Simulation summary

In experiments on GeNi (Pnma), the volume is 13.40 Å³/atom (diffraction). GeNi (#198) was studied in PBEsol, where its atomic volume equals 12.6 Å3/atom.
HfMgN4Sc2 (#10) was studied in r²SCAN, where its atomic volume equals 11.2 Å3/atom.
CoMn4Nb6Pd (#139) was studied in PET-OMat-S (machine-learned potential), where its bulk modulus B_0 equals 188 GPa.
MgHg2Zn2Se5 (I-4m2) was studied in PBEsol, where its m_h* (harmonic average over directions) equals 0.114 mₑ, its G_Hill equals 18.33 GPa, its modulus of elasticity (Hill average) equals 49.53 GPa, its elastic stiffness constant C11 equals 86.17 GPa and its elastic stiffness constant C12 equals 32.07 GPa.
HfMoSe4 (#12) was studied in r2SCAN+rVV10 (remark: without LO-TO splitting), where its highest optical phonon frequency at Γ equals 237 cm^-1.
BCs2KP2 (#139) was studied in PBEsol (remark: doubtful), where its average high-frequency dielectric constant equals 4.893 and its n_∞ (orientational average) equals 2.212.
Pb3Se4 (#12) was studied in PET-OMAD-S (machine-learned potential) (remark: without LO-TO splitting), where its highest optical phonon frequency at Γ equals 147 cm^-1.
Within rSCAN, Hf4AlC2As (P-6m2) is found to have a density of electronic states g(E) within roughly 0.2 eV on either side of the Fermi level of 0.394 states/eV per atom.
AlPS2Se2 (P1) was studied in r²SCAN, where its a-axis length equals 5.760 Å, its lattice parameter b equals 5.771 Å, its lattice constant c equals 5.946 Å, its density equals 3.130 g/cm³ and its average nearest-neighbor distance ⟨d_NN⟩ equals 2.144 Å.
Ag2InLu (#225) was studied in r²SCAN, where its atomic volume equals 20.2 Å3/atom.
Within PBEsol, SeTi2 (#194) (fixed Hf2Se cell) is found to have a theoretical band gap E_g of 0.00 eV.
Within HSE06, CaF6LaNa (#143) is found to have a heat of formation of -3.92 eV/atom.